First-principles data

At the r²SCAN level, the (110) surface of Ta4WC5 (I4/mmm, tetragonal) (8.8 Å slab) shows a surface energy σ of 1.56 J m-2.
At the GGA-PBEsol level, carbon substituting for nitrogen (site 4 of 4) in TiMo7N8 (P-6m2, hexagonal) (3.12% C substitution) shows a N(E) within ~0.4 eV of EF of 0.438 states/eV per atom.
At the r²SCAN level, the (100) surface of RuCo4Ni2 (I4mm, tetragonal) (6.3 Å slab) (remark: doubtful: the cells may differ in a second way, such as a distortion that only some of them made, so their differences needn't come from the stated change) shows a surface energy σ of 2.51 J m-2.
According to r²SCAN+rVV10, a free-standing 2D crystal of ordered Sn0.5Ge0.5Te (Pmc21, orthorhombic) (2 layers thick) (remark: doubtful: the cells may differ in a second way, such as a distortion that only some of them made, so their differences needn't come from the stated change) has a mean distance to the closest neighbouring atom of 2.832 Å, an out-of-plane distance between the outermost atoms of 9.299 Å and a mean interlayer spacing ⟨d⟩ of 6.280 Å.
At the LDA level, HfO2 (Pca21, orthorhombic) shows a calculated Eg of 4.16 eV. Experimentally, HfO2 (phase not stated) has a band gap of 5.8 eV (approximate value).
According to HSE, Pt substituting for Si in akimotoite (MgSiO3) (R-3) (1 in 8) has a substitutional energy of 7.38 eV.
According to HSE12+SOC, the (100) surface of YBiV2O8 (I-4m2, tetragonal) (3.6 Å slab) has a calculated Eg of 4.62 eV. When bulk Bi0.5Y0.5VO4 (alloy, I41/amd) is measured, the band gap is 2.7 eV (diffuse reflectance onset).
At the optB88-vdW level, tellurium substituting for selenium (site 2 of 3) in a sheet of ordered MoS0.5Se1.5 (1 in every 18 substituted) (remark: doubtful) shows an ionization energy of 5.77 eV.
According to r²SCAN+SOC, the (100) surface of AuSn5Sb4 (I4/mmm) (6.4 Å film) (remark: doubtful) has a N(E) within ~0.2 eV of EF of 0.432 states/eV per atom.
According to GGA-PBEsol, the (101) surface of Cu2SiSe4 (I-42m, tetragonal) (4.7 Å slab) has a work function φ of 5.63 eV.
According to r²SCAN, Ba2LuBiO6 (R-3) has a unit cell dimension a of 6.049 Å and a length of lattice vector c of 14.74 Å.
At the PET-OMat-S (machine-learned potential) level, neutral antisite tin on the silicon sublattice (site 2 of 5) in SnSi11 (C222, orthorhombic) (Si-rich limit, 48-atom supercell) shows a formation enthalpy of -0.11 eV.
According to SevenNet-l3i5 (machine-learned potential), manganese substituting for vanadium in Ti2VMoC4 (R3m, rhombohedral) (1 in every 4 substituted) has a substitutional energy of 1.45 eV.
At the r²SCAN level, Ga substituting for Ti in TiS2 (I41/amd) (1 in 8) shows a unit cell dimension a of 6.946 Å, a length of lattice vector c of 9.833 Å, an average nearest-neighbor distance at the 6-coordinate dopant site of 2.460 Å and a volumetric strain based on volume per atom of 0.467 %.
At the HSE level, the (100) surface of Pd4AuIn (C2/m) (4.2 Å film) shows a N(E) within ~0.2 eV of EF of 0.318 states/eV per atom.
At the GGA-PBEsol level, ScNi2Al2 (P4/nmm, tetragonal) (remark: without LO-TO splitting) shows an ω_max(Γ) of 399 cm^-1.
According to GGA-PBEsol, ScIn3Cr2O12 (Amm2) has a 50th-percentile optical transition energy of 5.302 eV and a formation energy referenced to the I-42m phases of In2CrO6 and Sc2CrO6 of 9.095 meV per atom.
At the PET-OMat-S (machine-learned potential) level, a neutral S vacancy (next to 2 Mo and 1 W) in WTiMo2S8 (Pmm2) (24-atom cell, from the pure elements) (remark: doubtful: it includes the strain energy of another functional's geometry) shows a formation enthalpy of 3.04 eV.
At the r²SCAN+D3(BJ) level, NbPtS3Te (Pm, monoclinic) shows a B0 of 53 GPa.
At the r²SCAN+D3(BJ) level, a free-standing 2D crystal of CuCN2 (Cmcm, orthorhombic) (1-layer) (remark: doubtful) shows a formation energy per atom of 0.39 eV atom⁻¹.
At the GGA-PBEsol level, Nb8Ni3Pt (C2/m) shows a longitudinal sound velocity vl (polycrystalline) of 5.470 km/s, a polycrystalline shear wave velocity of 2.653 km/s and a Debye temperature derived from elastic moduli of 356.3 K.
According to r²SCAN, CaCoF4 (I41/a, tetragonal) has a largest local magnetic moment (spin contribution) of 2.650 μB.
At the HSE level, the (100) surface of CaPd2InGa (P4/nmm, tetragonal) (4.3 Å slab) shows a calculated Eg of 0.00 eV.
According to r²SCAN, titanium substituting for tellurium (site 5 of 5) in In7Te10 (R32, rhombohedral) (1 in every 20 substituted) (remark: doubtful: a label or description may not fit the structure that was computed) has an average nearest-neighbor distance at the 3-coordinate dopant site of 2.870 Å.
According to HSE, the (10-11) surface of A-type Y2O3 (P-3m1) (11.1 Å film) has an electron affinity χ of 1.30 eV. As measured, Y2O3 (Ia-3) has an electron affinity of 1.84 eV.
According to r²SCAN, HfZr7V6Fe6W4 (R3m, rhombohedral) has a V/N of 16.3 Å3/atom.
At the MACE-MPA-0 (machine-learned potential) level, CaZnIn4 (Cmcm, orthorhombic) shows a formation energy per atom of -0.20 eV atom⁻¹.
According to PET-OMat-S (machine-learned potential), the (001) surface of V11Co (Immm, orthorhombic) (18.4 Å slab) has a surface energy σ of 2.66 J m-2.
At the r²SCAN level, zirconium substituting for scandium in Sc2CuAl (P4/mmm, tetragonal) (2.78% Zr substitution) shows a N(E) within ~0.4 eV of EF of 0.640 states/eV per atom.
According to HSE, Ca4TeSF4 (Cmmm, orthorhombic) (remark: doubtful) has a conduction-band effective mass of 1.13 m_e.
At the GGA-PBEsol level, N substituting for S in PuS (Fm-3m) (1 in 16) shows a unit cell dimension a of 5.471 Å, an average nearest-neighbor distance at the 6-coordinate dopant site of 2.523 Å and a volumetric strain based on volume per atom of -1.961 %.
According to LDA, ScZr4In (C2/m) has a N(E) within ~0.4 eV of EF of 1.186 states/eV per atom.